DFT results

Within DFT (PBEsol), CNTaV (space group P4/mmm) is found to have a magnetic moment of 0.10 μB per atom.
Ti3Cr3Al2C4 (space group P-3m1) was studied in DFT (PBEsol), where its magnetic moment equals 0.04 μB per atom.
Within PBE+D3(BJ), S₄SnV (space group P3m1) (under biaxial strain of +1% in the (0001) plane, other dimensions fixed) is found to have a magnetic moment of 0.17 μB per atom.
CdO₃V (space group Cmmm) was studied in revTPSS, where its magnetic moment equals 0.20 μB per atom. In experiments on CdO3V (Pnma), the net moment is 0.2 μB/atom (roughly, at 2 K, by SQUID magnetometry, on a polycrystal).
Fe₃Pt₂ (space group I4/mmm) was studied in DFT (PBEsol), where its magnetic moment equals 1.80 μB per atom.
ordered MnSe₀.₅Te₀.₅ (space group P-6m2) (ε_biax = -2.4% in the (0001) plane) was studied in DFT (PBE), where its magnetic moment equals 0.00 μB per atom.
B₄MnNb (space group Pmmm) (under uniaxial strain of -1.5% in the [010] direction) was studied in DFT (PBEsol), where its magnetic moment equals 0.00 μB per atom.
Within DFT (PBEsol), AsBrMnNi (space group P3m1) (at 16 GPa) is found to have a magnetic moment of 0.68 μB per atom.
Within DFT (PBEsol), MnTe₂Zn (space group R3m) (remark: not the ground state) is found to have a magnetic moment of 1.22 μB per atom.
CoFe₂Mn (space group P3m1) was studied in WC, where its magnetic moment equals 0.41 μB per atom.
Within DFT-LDA, O₆Pb₂RuTi (space group Pmm2) (using the Ba₂TiRuO₆ cell parameters) (remark: doubtful) is found to have a magnetic moment of 0.00 μB per atom.
Within DFT (PBEsol), CoIr (space group R-3m) is found to have a magnetic moment of 0.00 μB per atom.